{"compound": "Fe2Ti2O7", "space_group": "C2/m", "method": "r2SCAN+U", "atomic volume [A^3/atom]": 12.3}
{"compound": "CuZn2AlSe4", "space_group": "I-42m", "system": "temperature: 300, mass of: Se, mass: 127.6", "method": "Boltzmann equation in r2SCAN, with Se's mass set to 127.6", "directionally averaged κL at 300 K from the r2SCAN phonon BTE with one element's mass altered [W/m·K]": 10.32, "r2SCAN Boltzmann-transport lattice thermal conductivity κl along the best-conducting direction at 300 K after mass substitution on one element [W/m·K]": 10.79, "r2SCAN BTE phonon thermal conductivity κph in the direction of poorest heat conduction at 300 K, with one element assigned a different mass [W/m·K]": 10.08, "κ_lat anisotropy ratio (max/min) at 300 K from the r2SCAN phonon BTE with mass substitution on a single element": 1.07, "orientationally averaged lattice thermal conductivity κl at 300 K with monoisotopic elements and mass substitution on one species (Peierls–Boltzmann equation, r2SCAN) [W/m·K]": 10.58, "r²SCAN BTE mode-averaged phonon linewidth normalized by frequency at 300 K with mass substitution on one element [%]": 1.16}
{"compound": "In7GeIrO8", "space_group": "F-43m", "method": "r2SCAN+rVV10", "volumetric mass density [g/cm3]": 7.64, "energy above the convex hull of competing phases [meV per atom]": -11, "energy of cohesion [eV atom⁻¹]": 4.66}
{"compound": "ScPt2Si", "space_group": "Pnma", "method": "isotropic Eliashberg theory in r2SCAN", "r2SCAN superconducting transition temperature from isotropic Eliashberg theory [K]": 0.0}
{"compound": "Zn2TeSe", "space_group": "P-4m2", "method": "r2SCAN+rVV10, without spin-orbit coupling, over all directions", "average electron effective mass [m₀]": 0.14}
{"compound": "Nb6AlSb", "space_group": "Pm-3", "method": "DFT-r2SCAN", "formation energy [eV atom⁻¹]": -0.29}
{"compound": "La2IrAu", "space_group": "P21/m", "method": "DFT-r2SCAN", "K0 [GPa]": 74}
{"compound": "ZnBeTe2", "space_group": "P-4m2", "method": "r2SCAN with spin-orbit coupling", "r2SCAN valence-band split-off energy [eV]": 0.893, "r2SCAN spin splitting at the valence band maximum [meV]": 0.000, "r2SCAN k-linear spin-splitting coefficient at the VBM [eV Å]": 0.03, "Rashba character of the spin texture around the valence band maximum in r²SCAN [%]": 0.00, "r2SCAN spin splitting at the conduction band minimum [meV]": 0.000}
{"compound": "antiperovskite Nd3PbN(110) slab", "space_group": "Pm-3m", "method": "DFT-r2SCAN", "surface energy [J m-2]": 0.98}
{"compound": "ErNi2Ge2", "space_group": "I4/mmm", "method": "phonons alone in r2SCAN, at 300 K", "electron MFP at 300 K from r²SCAN [nm]": 5.7}
{"compound": "Fe5Al8", "space_group": "I-43m", "method": "DFT-r2SCAN", "magnetic moment [μ_B/atom]": 0.00}
{"compound": "ScHf4TaGe4", "space_group": "Pm", "method": "DFT-r2SCAN", "K0 [GPa]": 142}
{"compound": "HfNi4Pd", "space_group": "F-43m", "method": "DFT-r2SCAN", "magnetic moment [μ_B/atom]": 0.20}
{"compound": "Zn5Se4S", "space_group": "R3m", "measured": "ZnS0.2Se0.8 (P63mc): band gap = 2.84 eV (nanostructure, UV-vis absorption edge)", "method": "HSE06+D3", "computed band-gap energy [eV]": 2.55}
{"compound": "stannite Ag2CdGeSe4", "space_group": "I-42m", "method": "DFT-HSE06", "computed direct gap Eg^dir [eV]": 0.85}
{"compound": "Mg5SeS4", "space_group": "I4/mmm", "method": "DFT-r2SCAN", "λ (r2SCAN, 0.1 holes/atom)": 0.37, "logarithmic average frequency of the Eliashberg function α²F(ω) from r2SCAN with 0.1 doped holes per atom [meV]": 15.7, "Tc (anisotropic, r2SCAN, 0.1 holes/atom) [K]": 0.4, "r2SCAN Tc for p-type doping of 0.1 holes per atom [K]": 0.4}